{"compound": "CoAuCl3", "space_group": "No. 167", "method": "r2SCAN meta-GGA", "crystal density [g/cm³]": 5.93, "decomposition energy ΔEd (compound minus competing phases) [meV per atom]": 167, "E_coh [eV atom⁻¹]": 2.98}
{"compound": "CsMn4AsN2", "space_group": "P4/mmm", "method": "r2SCAN meta-GGA", "ΔEf [eV atom⁻¹]": -0.42}
{"compound": "CsLiHgCl4", "space_group": "No. 82", "method": "HSEsol", "calculated Eg (direct) [eV]": 4.69, "crystal density [g/cm³]": 3.44, "decomposition energy ΔEd (compound minus competing phases) [meV per atom]": 20}
{"compound": "LaBeSi", "space_group": "P-6m2", "method": "DFT (PBE)", "crystal density [g/cm³]": 4.81, "decomposition energy ΔEd (compound minus competing phases) [meV per atom]": -26, "E_coh [eV atom⁻¹]": 4.72, "DOS(EF) [per eV per atom]": 0.74}
{"compound": "Mg2BeN2", "space_group": "No. 139", "method": "r²SCAN+rVV10", "ΔEf [eV atom⁻¹]": -0.98}
{"compound": "GdYSeS", "space_group": "R3m", "method": "r2SCAN meta-GGA", "maximum local magnetic moment [Bohr magnetons]": 7.02, "μ0M [T]": 0.00, "Fermi-level spin polarization magnitude [%]": 0.0, "energy of the lowest non-ferromagnetic order relative to the ferromagnetic state [meV per magnetic atom]": -16}
{"compound": "CeAl8", "space_group": "I4/mmm", "method": "r2SCAN meta-GGA", "maximum local magnetic moment [Bohr magnetons]": 0.86, "μ0M [T]": 0.00, "Fermi-level spin polarization magnitude [%]": 0.0, "energy of the lowest non-ferromagnetic order relative to the ferromagnetic state [meV per magnetic atom]": -6}
{"compound": "KInBr3", "space_group": "No. 147", "method": "r2SCAN meta-GGA", "cell volume per atom [Å3/atom]": 34.8}
{"compound": "Cs3TaS4", "space_group": "No. 62", "method": "r²SCAN+rVV10", "cell volume per atom [Å3/atom]": 35.3, "measured": "volume 35.46 Å³/atom (153 K, diffraction)"}
{"compound": "Mg3SiS4Br2", "space_group": "No. 4", "method": "r2SCAN meta-GGA", "crystal density [g/cm³]": 2.97, "E_coh [eV atom⁻¹]": 3.85}
{"compound": "Cs2MnSnCl6", "space_group": "No. 225", "system": "transition: Néel", "method": "r²SCAN linear response", "Weiss constant θ from linear-response Jij [K]": -20, "magnon bandwidth from linear-response theory [meV]": 2}
{"compound": "RhIrO4", "space_group": "No. 13", "method": "r2SCAN meta-GGA", "ΔEf [eV atom⁻¹]": -0.90}
{"compound": "YAcS3", "space_group": "No. 62", "method": "r²SCAN+rVV10", "remark": "the crystal is unstable", "ΔE for S(s) release [eV atom⁻¹]": 2.81}
{"compound": "alpha-GaGeTe", "method": "HSE06 hybrid DFT", "calculated Eg (direct) [eV]": 0.86}
{"compound": "NbVO4", "space_group": "No. 113", "method": "r²SCAN+rVV10", "ΔEf [eV atom⁻¹]": -2.87}
{"compound": "BaPa2O6", "space_group": "No. 164", "method": "r2SCAN meta-GGA", "high-frequency dielectric constant ε∞ (r2SCAN)": 4.84}
{"compound": "MoBr2Cl", "space_group": "No. 70", "method": "r²SCAN+U+rVV10", "ΔEf [eV atom⁻¹]": -1.03}
{"compound": "LiLuTe2", "space_group": "P-3m1", "method": "r²SCAN+rVV10", "crystal density [g/cm³]": 6.62, "decomposition energy ΔEd (compound minus competing phases) [meV per atom]": -47, "E_coh [eV atom⁻¹]": 4.24}
{"compound": "Cs4ZnO3", "space_group": "No. 15", "method": "DFT (PBE)", "total magnetic moment per atom [Bohr magnetons per atom]": 0.00}
{"compound": "ScHfTi", "space_group": "P63/mmc", "method": "DFT (PBEsol)", "total magnetic moment per atom [Bohr magnetons per atom]": 0.00}
{"compound": "CoWI5", "space_group": "C2/m", "method": "r²SCAN+U+rVV10", "maximum local magnetic moment [Bohr magnetons]": 2.59, "μ0M [T]": 0.00}
{"compound": "LuAuS2", "space_group": "No. 166", "method": "r2SCAN meta-GGA", "crystal density [g/cm³]": 7.22, "decomposition energy ΔEd (compound minus competing phases) [meV per atom]": 37, "E_coh [eV atom⁻¹]": 4.87}
{"compound": "Na2CuFe2O6", "space_group": "No. 149", "method": "r2SCAN meta-GGA", "total magnetic moment per atom [Bohr magnetons per atom]": 0.00}
{"compound": "CaZn2P2", "space_group": "P-3m1", "method": "HSE06 hybrid DFT", "calculated VBM–CBM gap [eV]": 1.51}